Computed values

According to RPBE, orthorhombic Sn₄SiGe₃O₁₆ (Immm, #71) (remark: doubtful: it includes the strain energy of another functional's geometry) has a mixing energy relative to SnGeO₄ and SnSiO₄ in the Cmmm structure of 2.824 meV per atom.
According to MACE-MPA-0 (machine-learned potential), tetragonal TiHfSr₂O₆(100) surface (I4/m, #87) (film 8.3 angstroms in thickness) has an E_surf of 1.07 J/m².
At the vdW-DF-cx level, monoclinic Ga₆Te₄SeS (Cm, #8) shows a calculated E_gap of 0.93 eV.
At the PBEsol level, a neutral La monovacancy in tetragonal Ru₂LaSi₂ (I4/mmm, #139) (supercell size: 25 atoms) shows a density of states within about 0.4 eV of the Fermi energy of 0.511 states/eV per atom.
According to PBEsol, tetragonal Cu₂CeGe₂ (I4/mmm, #139) has a magnetic moment of 0.08 μB per atom.
At the PBEsol level, white tin (Sn) shows a density of states within about 0.4 eV of the Fermi energy of 0.497 states/eV per atom.
At the PBEsol level, orthorhombic NiCo₂FeB₂(110) surface (Fmm2, #42) (film 5.4 angstroms in thickness) shows a mean nearest-neighbour distance of 2.023 Å, a geometric slab thickness excluding atomic radii of 4.440 Å and a shortest nearest-neighbor distance of 1.955 Å.
According to PBE, AuSb2 (Pa-3) has a density of states within about 0.4 eV of the Fermi energy of 0.431 states/eV per atom.
At the PBEsol level, rhombohedral AlInAsSb (R3m, #160) shows a lattice parameter along the a axis of 4.299 Å and a lattice constant c of 21.28 Å.
At the PBEsol level, the (100) surface of IrCu2Al3 (Cmmm) (8.4 Å film) shows an E_surf of 1.39 J/m².
As measured, GeSe (orthorhombic (GeS-type, Pnma)) has an ionisation energy of 5.47 eV (photoemission). At the LDA level, an atomically thin sheet of alpha-GeSe (3-layer slab) shows an IP of 4.78 eV.
At the LDA level, Sn3Ge5CSi3 (P3m1) shows a density of states within about 0.4 eV of the Fermi energy of 0.083 states/eV per atom.